DFT results

We ran r2SCAN meta-GGA on Y2CuAl8 (space group P4/mmm) and found that its G is 58 GPa and its Young's modulus (Y) is 141 GPa. When ZrAg₂₀Au₁₅ (space group Pmm2) is calculated with r2SCAN meta-GGA, the volume is 17.5 Å^3/atom. We ran HSE06 hybrid DFT on triclinic ZnMoO₄ and found that its calculated band gap is 5.32 eV. In experiments on it, the optical gap is 3.96 eV (roughly, as the cut-off of a 2 mm thickness, at an unstated temperature, by optical transmission, on a single crystal). When the (101) surface of La4Ni2Ru (space group I-42d) (no spin) is calculated with r²SCAN+rVV10, the specific surface energy is 0.89 J/m^2. When a (10-10)-oriented surface of Ni₂Ga₃ (space group P-3m1) (no spin) is calculated with r2SCAN meta-GGA, the specific surface energy is 1.55 J/m^2. When ordered CdSe₀.₅S₀.₅ (space group P3m1) is calculated with r²SCAN+rVV10, the volume is 26.7 Å^3/atom. We ran r2SCAN meta-GGA on the (001) surface of RuZn8Si7Sb16 (space group I-4) (remark: may be polar) and found that its specific surface energy is 0.64 J/m^2. We ran r2SCAN meta-GGA on Ti15WSi16 (space group Cm) and found that its G is 107 GPa and its Young's modulus (Y) is 263 GPa. We ran r2SCAN meta-GGA on interstitial Mg in Fe3AlSi2 (space group P4/mmm) (remark: with one Fe atom pushed out of its site) and found that its voltage on addition of one Mg atom is -2.59 V and its excess volume of the cell with one added Mg atom over the pristine cell is 37.6 Å³. We ran r²SCAN+rVV10 on Zr3WN6 (space group Ia-3) and found that its volume is 12.4 Å^3/atom. When V₃Sb₄ (space group C2/m) is calculated with r2SCAN meta-GGA, the formation enthalpy is -0.14 eV per atom. We ran HSE06 hybrid DFT on Sr₂Zn₃As₂O₂ (space group I4/mmm) and found that its volume is 17.7 Å^3/atom. When a (30-31)-oriented surface of HfWSi (space group P-62m) is calculated with r2SCAN meta-GGA, the specific surface energy is 2.63 J/m^2. When TbTiSi (space group P4/nmm) is calculated with DFT (PBEsol), the G is 41 GPa and the Young's modulus (Y) is 107 GPa. We ran HSE06 hybrid DFT on moganite (SiO₂) (space group C2/c) and found that its calculated direct band gap is 8.03 eV. As measured, SiO2 (P42/mnm) has an optical gap of 8.75 eV (single crystal, 290 K, optical absorption threshold). We ran the study of a defect (r²SCAN, against HSE06's band edges, with one trapped carrier's self-interaction removed) on As replacing Mo (As_Mo) in orthorhombic Y₂Mo₃O₁₂ (space group Pbcn) and found that its ΔHf of the defect at EF = E_VBM + Eg/2 in its most favorable growth limit is 1.82 eV.